Computed values

With TASK, we obtain for hexagonal MnSe (P63/mmc, no. 194) (remark: not the ground state) a calculated band gap of 0.00 eV. When MnSe (NaCl type, Fm-3m) is measured, the band gap is 2.5 eV.
Calculations on hexagonal Ni3Nb (P63/mmc, no. 194) with r2SCAN meta-GGA yield a volume of 12.0 Å³ per atom. Measurements on Ni3Nb (Pmmn) find a volume of 12.32 Å³/atom (diffraction).
Calculations on hexagonal NiCu (P-6m2, no. 187) (3 + 3 superlattice) with DFT (PBEsol) yield a density of 9.351 g/cm³, a mean distance to the nearest neighbour of 2.462 Å, a lattice constant a of 2.478 Å, a lattice constant c of 12.25 Å, a mean distance from Ni to its 12 nearest neighbours of 2.471 Å and a mean distance from Cu to its 12 nearest neighbours of 2.500 Å.
With r2SCAN+D3(BJ), we obtain for trigonal Lu2H2ClI3 (P3m1, no. 156) a mean electron effective mass of 0.78 electron masses.
Calculations on monoclinic GaAlRb2S4 (Pm, no. 6) (2 + 2 superlattice) with HSE06 hybrid DFT yield a calculated band gap of 4.08 eV.
Calculations on cubic GaPtCoMn (F-43m, no. 216) with DFT (PBEsol) yield a formation energy of -0.36 eV per atom.
Calculations on orthorhombic CrVB2 (Amm2, no. 38) (3 + 3 superlattice) with r2SCAN meta-GGA yield a density of states within about 0.4 eV of the Fermi level of 0.499 states/eV per atom.
Calculations on ZrSeHBr (R3m) with r2SCAN+D3(BJ) yield a volume of 19.0 Å³ per atom.
With SCAN, we obtain for tetragonal Ni2YbAs2 (I4/mmm, no. 139) a density of states within about 0.4 eV of the Fermi level of 0.540 states/eV per atom.
With DFT (PBEsol), we obtain for trigonal MoCs2Br6 (P-3m1, no. 164) a volume of 32.9 Å³ per atom.
With PET-OMat-S (machine-learned potential), we obtain for monoclinic Al2CuLiSe2S2 (C2, no. 5) (1 + 1 superlattice) a volume of 20.9 Å³ per atom.
Calculations on orthorhombic Zn4Eu2Si3Ge (Amm2, no. 38) with DFT (PBEsol) yield a calculated band gap of 0.00 eV.
With PET-OMat-S (machine-learned potential), we obtain for orthorhombic CoRu2Sc3 (Cmmm, no. 65) a volume of 16.1 Å³ per atom.
Calculations on rhombohedral TiZrSe2H2Br2 (R3m, no. 160) (1 + 1 superlattice) with DFT-LDA yield a hole mass (harmonic mean over directions) of 0.949 m_e.
Calculations on monoclinic WMoCa2O8 (P2/c, no. 13) (2 + 2 superlattice) with r2SCAN meta-GGA yield a volume of 13.1 Å³ per atom.
Calculations on orthorhombic Ga2Al2N2PAs (Amm2, no. 38) (1 + 1 superlattice) with r2SCAN meta-GGA (remark: doubtful) yield a refractive index at 193 nm of 2.420.
With r2SCAN+D3(BJ), we obtain for rhombohedral Po3P2 (R-3m, no. 166) (remark: doubtful) a density of states within about 0.4 eV of the Fermi level of 0.277 states/eV per atom.
Calculations on monoclinic SnPb3Te4 (C2/m, no. 12) with DFT (PBEsol) (remark: doubtful) yield a hole mass (harmonic mean over directions) of 0.083 m_e.
With DFT (PBEsol), we obtain for rhombohedral RbCN (R3m, no. 160) a formation energy of -0.21 eV per atom. Experimentally, RbCN (Fm-3m) has a formation enthalpy of -117 kJ/mol (298.15 K).
With r2SCAN meta-GGA, we obtain for orthorhombic GaAlPdLa (Amm2, no. 38) (1 + 1 superlattice) a formation energy of -0.82 eV per atom.
Calculations on orthorhombic Mg4CaBaSb4 (Cmmm, no. 65) (1 + 1 superlattice) with HSE06 hybrid DFT yield a median energy of the optical transitions of 3.599 eV.
Calculations on orthorhombic PtNiPd2Si2 (Pmm2, no. 25) (3 + 3 superlattice) with r2SCAN meta-GGA yield a volume of 13.8 Å³ per atom.
With DFT (PBEsol), we obtain for AgHgGa2O4 (P-6m2) a volume of 12.5 Å³ per atom.
Calculations on orthorhombic HgGeBiSb (I212121, no. 24) (1 + 1 superlattice) with SevenNet-l3i5 (machine-learned potential) yield a volume of 34.7 Å³ per atom.